Compound	Space group	Functional	Remark	Result	measured
C40 vanadium digermanide	-	r2SCAN meta-GGA	-	largest atomic magnetic moment 0.43 μ_B; magnetic polarization J 0.11 T; absolute spin polarisation at the Fermi level 34 %; FM stabilisation energy against the most favourable competing order 7 meV per magnetic atom	-
CeNi	Cmcm, orthorhombic	r2SCAN meta-GGA	-	largest atomic magnetic moment 0.73 μ_B; magnetic polarization J 0.25 T; absolute spin polarisation at the Fermi level 57 %; FM stabilisation energy against the most favourable competing order 5 meV per magnetic atom	-
KOsO4	I41/a, tetragonal	r2SCAN meta-GGA	-	largest atomic magnetic moment 0.30 μ_B; magnetic polarization J 0.00 T; FM stabilisation energy against the most favourable competing order -13 meV per magnetic atom	-
Ba3InN	Pm-3m	r2SCAN meta-GGA	-	largest atomic magnetic moment 0.65 μ_B; magnetic polarization J 0.00 T; absolute spin polarisation at the Fermi level 0.00 %; FM stabilisation energy against the most favourable competing order -15 meV per magnetic atom	-
Co21Al2B6	Fm-3m	r2SCAN meta-GGA	-	largest atomic magnetic moment 2.12 μ_B; magnetic polarization J 1.08 T; absolute spin polarisation at the Fermi level 56 %; FM stabilisation energy against the most favourable competing order 26 meV per magnetic atom	-
Fe2CoPdPt4	P4mm	r2SCAN meta-GGA	the magnetic order is undecided	largest atomic magnetic moment 3.30 μ_B; magnetic polarization J 1.05 T; absolute spin polarisation at the Fermi level 54 %; FM stabilisation energy against the most favourable competing order 3 meV per magnetic atom	-
Sr7PdRh8Te8O48	C2, monoclinic	r2SCAN meta-GGA	the magnetic order is undecided	largest atomic magnetic moment 1.32 μ_B; magnetic polarization J 0.02 T; FM stabilisation energy against the most favourable competing order -3 meV per magnetic atom	-
CaCo2O4	I41/a, tetragonal	r2SCAN+U	-	largest atomic magnetic moment 1.79 μ_B; magnetic polarization J 0.00 T; FM stabilisation energy against the most favourable competing order -31 meV per magnetic atom	-
bilayer Ruddlesden–Popper LNO327	Cmcm, orthorhombic	r2SCAN meta-GGA	-	largest atomic magnetic moment 1.39 μ_B; magnetic polarization J 0.00 T; FM stabilisation energy against the most favourable competing order -35 meV per magnetic atom	ordered moment 0.66 μB (powder, for Ni, 4 K, muon spin rotation)
MnFe5Al6	Cmmm	r2SCAN meta-GGA	-	largest atomic magnetic moment 3.03 μ_B; magnetic polarization J 0.04 T; absolute spin polarisation at the Fermi level 5 %; FM stabilisation energy against the most favourable competing order -95 meV per magnetic atom	-
Na3Fe5O9	C2/c, monoclinic	HSE06 hybrid DFT	-	largest atomic magnetic moment 4.02 μ_B; magnetic polarization J 0.00 T; FM stabilisation energy against the most favourable competing order -242 meV per magnetic atom	-
CsMn2P2	I4/mmm, tetragonal	r2SCAN meta-GGA	-	largest atomic magnetic moment 3.50 μ_B; magnetic polarization J 0.00 T; absolute spin polarisation at the Fermi level 0.00 %; FM stabilisation energy against the most favourable competing order -259 meV per magnetic atom	ordered moment 2.94 μB (for Mn, at 3.5 K, by neutron diffraction, on a powder)
CoSi26C27	F-43m, cubic	r2SCAN meta-GGA	-	largest atomic magnetic moment 2.61 μ_B; magnetic polarization J 0.10 T	-
ZrV3O9	Cc, monoclinic	r2SCAN+U	the magnetic order is undecided	largest atomic magnetic moment 0.58 μ_B; magnetic polarization J 0.05 T; FM stabilisation energy against the most favourable competing order 0.0 meV per magnetic atom	-
Ni2Ge3O8	C2/m, monoclinic	r2SCAN meta-GGA	-	largest atomic magnetic moment 1.63 μ_B; magnetic polarization J 0.00 T; FM stabilisation energy against the most favourable competing order -4 meV per magnetic atom	-
Y5Ir2O12	C2/m, monoclinic	r2SCAN meta-GGA	-	largest atomic magnetic moment 0.63 μ_B; magnetic polarization J 0.00 T; FM stabilisation energy against the most favourable competing order -4 meV per magnetic atom	-
K2Ca2IrO6	C2/m	r2SCAN meta-GGA	-	largest atomic magnetic moment 1.21 μ_B; magnetic polarization J 0.00 T; FM stabilisation energy against the most favourable competing order -15 meV per magnetic atom	-
Ni3In	Pm-3m, cubic	DFT (PBEsol)	-	largest atomic magnetic moment 0.25 μ_B; magnetic polarization J 0.16 T; absolute spin polarisation at the Fermi level 63 %; FM stabilisation energy against the most favourable competing order 5 meV per magnetic atom	-
NpCoGa5	P4/mmm, tetragonal	r2SCAN meta-GGA	-	largest atomic magnetic moment 3.46 μ_B; magnetic polarization J 0.00 T; absolute spin polarisation at the Fermi level 0.00 %; FM stabilisation energy against the most favourable competing order -150 meV per magnetic atom	-
Y16TiMo15O48	P-1, triclinic	r2SCAN meta-GGA	-	largest atomic magnetic moment 1.50 μ_B; magnetic polarization J 0.02 T; FM stabilisation energy against the most favourable competing order -136 meV per magnetic atom	-
FeNi5	C2/m, monoclinic	r2SCAN meta-GGA	-	largest atomic magnetic moment 3.04 μ_B; magnetic polarization J 1.17 T; absolute spin polarisation at the Fermi level 68 %; FM stabilisation energy against the most favourable competing order 48 meV per magnetic atom	-
Cs15NaTa8I48	Cm, monoclinic	r2SCAN+rVV10	-	largest atomic magnetic moment 0.70 μ_B; magnetic polarization J 0.03 T; FM stabilisation energy against the most favourable competing order 1 meV per magnetic atom	-
CuIrF6	R-3, rhombohedral	r2SCAN+rVV10	-	largest atomic magnetic moment 0.76 μ_B; magnetic polarization J 0.25 T; FM stabilisation energy against the most favourable competing order 10 meV per magnetic atom	-
Fe8Al2Si	C2/m, monoclinic	r2SCAN meta-GGA	-	largest atomic magnetic moment 2.68 μ_B; magnetic polarization J 1.74 T; absolute spin polarisation at the Fermi level 37 %; FM stabilisation energy against the most favourable competing order 43 meV per magnetic atom	-
iron monoxide	I4/mmm, tetragonal	r2SCAN+U	-	largest atomic magnetic moment 3.37 μ_B; magnetic polarization J 0.00 T; FM stabilisation energy against the most favourable competing order -59 meV per magnetic atom	FeO (Fm-3m): ordered moment 4.03 μB (for Fe, for the composition Fe₀.₉₉O, at 8 K, by neutron diffraction, on a powder)
CoMoSeO6	P21212, orthorhombic	r2SCAN+U+rVV10	-	largest atomic magnetic moment 2.61 μ_B; magnetic polarization J 0.00 T; FM stabilisation energy against the most favourable competing order -11 meV per magnetic atom	-
cesium hexabromouranate(V)	R-3, rhombohedral	r2SCAN+rVV10	the magnetic order is undecided	largest atomic magnetic moment 1.20 μ_B; magnetic polarization J 0.00 T; FM stabilisation energy against the most favourable competing order 0.0 meV per magnetic atom	-
MnNi7	Fm-3m, cubic	r2SCAN meta-GGA	-	largest atomic magnetic moment 3.51 μ_B; magnetic polarization J 1.15 T; absolute spin polarisation at the Fermi level 67 %; FM stabilisation energy against the most favourable competing order 87 meV per magnetic atom	-
chromium silicon tritelluride	R-3, rhombohedral	r2SCAN meta-GGA	the magnetic order is undecided	largest atomic magnetic moment 3.22 μ_B; magnetic polarization J 0.24 T; FM stabilisation energy against the most favourable competing order 1 meV per magnetic atom	ordered moment 2.8 μB (rhombohedral van der Waals layered, single crystal, for Cr, 2 K, isothermal magnetization), saturation moment per atom 0.572 μB (single crystal, 2 K, SQUID magnetometry)
RuVTe3	P21/m	r2SCAN+rVV10	-	largest atomic magnetic moment 1.33 μ_B; magnetic polarization J 0.00 T; absolute spin polarisation at the Fermi level 0.00 %; FM stabilisation energy against the most favourable competing order -7 meV per magnetic atom	-
LiNiSbO4	P4122, tetragonal	r2SCAN+U	-	largest atomic magnetic moment 1.69 μ_B; magnetic polarization J 0.00 T; FM stabilisation energy against the most favourable competing order -3 meV per magnetic atom	-
GdRhIn2	Cmcm, orthorhombic	r2SCAN meta-GGA	-	largest atomic magnetic moment 7.10 μ_B; magnetic polarization J 0.99 T; absolute spin polarisation at the Fermi level 16 %; FM stabilisation energy against the most favourable competing order 13 meV per magnetic atom	-